crystal  space group  system  experiment  functional  calculated minimum vertical band gap [eV]
Ba₂S₃(110)  I4₁md  4.2 Å film  -  r²SCAN  2.303
bronze-phase TiO₂(001)  -  6.3 Å film  bulk TiO2 (anatase, I41/amd): smallest direct gap = 3.98 eV (experiment quoted from earlier work)  PBE  2.807
monoclinic wolframite ScNbO₄(001)  -  5.1 Å film  ScNbO4 (P2/c): optical gap = 4.8 eV (from a fit with excitons, not a Tauc plot, at room temperature, by diffuse reflectance, on a powder)  PBEsol  2.829
SnGeO₄(110)  I4₁md  4.6 Å film  -  PBE  1.999
K2Be2AsP  P-6m2  (11-20) surface, 3.8 Å film  -  PBEsol  1.624
Cd2ZnS2Se  P3m1  (11-20) surface, 6.2 Å film  -  HSE06@PBE  2.661
HfPtS₄  P2/m  free-standing 2D crystal, 1 layer  -  HSE06@PBE  2.048
In₂AsSb(11-20)  P3m1  6.7 Å film  InAs0.50Sb0.50 (alloy, zinc blende, F-43m): band gap = 0.11 eV (film, 5 K, magneto-infrared transmission)  RPBE  1.144